First-principles data

Task: estimate the r²SCAN+SOC result for a Zn_In center (site 1 of 3) in cubic Au4In7Bi (P-43m) (1 out of 14) (remark: doubtful: it includes the strain energy of another functional's geometry).
Answer: substitutional energy 0.32 eV

In experiments on SrAl2O4 (P21), the volume is 13.71 Å³/atom (diffraction).
Q: What does DFT (LDA) give for monoclinic SrAl2O4 (C2)?
A: The volume per atom is 13.2 Å^3/atom.

Task: estimate the BEEF-vdW result for a sheet of monoclinic Zr2NbSe6 (C2/m) (2-layer stack).
Answer: E_vac − E_F 5.40 eV

Task: estimate the rSCAN result for a Bi_Ge center in tetragonal Sc2GeSe4 (I41/amd) (1 out of 4).
Answer: calculated largest eigenvalue gap in the neighborhood of the Fermi level 0.757 eV and calculated energy gap between occupied and unoccupied states 0.000 eV

Q: What does DFT-r2SCAN give for a Mo_Nb center in tetragonal Hf4NbC5 (I4/m) (1 out of 4)?
A: The DOS within ~0.4 eV of E_F is 0.226 states/eV per atom.

Task: estimate the DFT-PBEsol result for Ga substituting for Al in MnAl12 (Im-3) (1 in 24).
Answer: DOS within ~0.4 eV of E_F 0.314 states/eV per atom

Task: estimate the DFT-r2SCAN result for a Fe_Ni center in rhombohedral PdNi2Ge4 (R-3m) (1 out of 8).
Answer: cell parameter a 3.794 angstrom, c-axis length 25.55 angstrom, avg. dopant–NN distance (8 neighbors) 2.428 angstrom and relative variation of the volume per atom -0.191 %

Experiment gives undoped GaN (zincblende, F-43m) a band gap of 3.23 eV (direct, modulated photoreflectance).
Q: What does DFT-r2SCAN give for a Cu_Ga center in beta-GaN (1 out of 16)?
A: The calculated largest eigenvalue gap in the neighborhood of the Fermi level is 1.408 eV and the calculated energy gap between occupied and unoccupied states is 0.000 eV.

Task: estimate the DFT-PBEsol result for the (010) surface plane of monoclinic TaV5C6 (C2/m) (13.3 Å slab).
Answer: E_surf 3.35 J/m2

Task: estimate the OFR2 result for a Bi_Ge center (site 4 of 5) in hexagonal SnGe5 (P63mc) (1 out of 40) (remark: doubtful).
Answer: total spin magnetic moment of the cell 0.022 μB and maximum site-projected spin moment 0.001 μB

Q: What does DFT-HSE06 give for monoclinic Fe5Ga (C2/m)?
A: The total magnetic moment per atom is 2.27 μB/atom.

Q: What does DFT-r2SCAN give for a Cd_Hg center (site 2 of 3) in monoclinic ordered Hg0.6Zn0.4Se (Cm) (1 out of 9)?
A: The substitutional energy is -1.00 eV.

Task: estimate the DFT-HSE06 result for a Mo_Ti center in delta′-Ti2N (1 out of 20).
Answer: DOS within ~0.4 eV of E_F 0.330 states/eV per atom

Q: What does DFT-r2SCAN give for the (101) surface of Hg2SiTe4 (I-42m) (16.7 Å film)?
A: The E_surf is 0.15 J/m2.

Q: What does SOGGA give for a Ga_Zn^{0} center (site 2 of 2) in tetragonal Zn3GaO4 (I-42m) (32-site supercell, all Δμ = 0 relative to the elemental phases) (remark: doubtful: it includes the strain energy of another functional's geometry)?
A: The formation energy E_f is 0.90 eV.

Q: What does DFT-PBEsol give for a Pb_Ge center in antiperovskite Ca3GeN (1 out of 8)?
A: The substitutional energy is -0.18 eV.

Q: What does r²SCAN-L give for an Ag_Ti center (7-fold site) in monoclinic Ti3B4 (C2/m) (1 out of 15)?
A: The DOS within ~0.4 eV of E_F is 0.373 states/eV per atom.

Experimentally, Cd7Se2Te5 (alloy, F-43m) has a band gap of 1.39 eV (film, 295 K, band-edge).
Q: What does HISS give for Cd7Se2Te5 (R3m)?
A: The calculated largest eigenvalue gap in the neighborhood of the Fermi level is 1.440 eV and the calculated energy gap between occupied and unoccupied states is 1.440 eV.

Task: estimate the HSE06+D3 result for a sheet of monoclinic Al2Se5 (C2/m) (1L).
Answer: calculated E_g^dir 2.572 eV and reciprocal of the direction-averaged inverse hole effective mass 0.475 m₀

Q: What does DFT-PBEsol give for the (100) surface plane of tetragonal Mn3Fe4 (I4mm) (4.9 Å slab) (remark: doubtful)?
A: The E_vac − E_F is 4.13 eV.

Task: estimate the DFT-r2SCAN result for the (101) surface of Ag2CdI4 (I-42m) (22.7 Å film).
Answer: valence band maximum below the vacuum level 6.30 eV

Task: estimate the DFT-r2SCAN result for tetragonal Ti3Mo2Co (P4/mmm).
Answer: volume per atom 14.9 Å^3/atom

Q: What does PBEsol+SOC give for the (010) surface plane of monoclinic CoMnS3 (P21/m) (6.5 Å slab) (remark: doubtful)?
A: The DOS within ~0.2 eV of E_F is 0.714 states/eV per atom, the maximum site-projected spin moment is 1.823 μB and the maximum absolute local orbital moment is 0.012 μB.

Task: estimate the DFT-HSE06 result for the (100) surface plane of tetragonal Mo4Cr3 (I4/mmm) (7.5 Å slab) (remark: doubtful: it includes the strain energy of another functional's geometry).
Answer: E_surf 3.53 J/m2

Q: What does DFT-r2SCAN give for a Co_Hf^{0} center (next to 12 Co, 1 Fe and 3 Hf) in rhombohedral Hf3FeCo8 (R3m) (supercell size: 36 atoms)?
A: The DOS within ~0.4 eV of E_F is 0.878 states/eV per atom, the electron spin polarization in an energy window around E_F is -52.63 %, the total spin magnetic moment of the cell is 42.78 μB and the maximum site-projected spin moment is 3.155 μB.

Q: What does DFT-r2SCAN give for a Sn_Si center in monoclinic LiSr2SiO4F (P21/m) (1 out of 4)?
A: The substitutional energy is 6.39 eV.

Q: What does DFT-HSE06 give for the (0001) surface plane of trigonal Fe2Al (P-3m1) (12.7 Å slab) (remark: doubtful)?
A: The E_vac − E_F is 3.95 eV.

Task: estimate the DFT-r2SCAN result for tetragonal SnTiO3.
Answer: cell parameter a 3.812 angstrom, c-axis length 4.548 angstrom, density 5.391 g cm⁻³, mean nearest-neighbour distance 1.954 angstrom and mean interatomic distance between tin and its 8 nearest neighbouring atoms 2.593 angstrom

Q: What does DFT-PBEsol give for the (100) surface plane of tetragonal ZrCoPt2 (I4/mmm) (3.9 Å slab)?
A: The DOS within ~0.2 eV of E_F is 0.943 states/eV per atom and the maximum site-projected spin moment is 1.274 μB.

Q: What does r²SCAN+rVV10 give for a Cu_Ir center in monoclinic Zr3Ir (C2) (1 out of 8) (remark: doubtful: it includes the strain energy of another functional's geometry)?
A: The substitutional energy is 2.10 eV.

Q: What does WC give for a Cl_O center in hexagonal Y5Ge3O (P63/mcm) (1 out of 4)?
A: The DOS within ~0.4 eV of E_F is 0.489 states/eV per atom.

Task: estimate the DFT-HSE06 result for the (110) surface plane of tetragonal Co3Zn (P4/mmm) (3.6 Å slab) (remark: doubtful: the cells may be in different spin or electronic states, so their differences needn't come from the stated change).
Answer: DOS within ~0.2 eV of E_F 0.214 states/eV per atom, electron spin polarization in an energy window around E_F 43.75 % and maximum site-projected spin moment 2.211 μB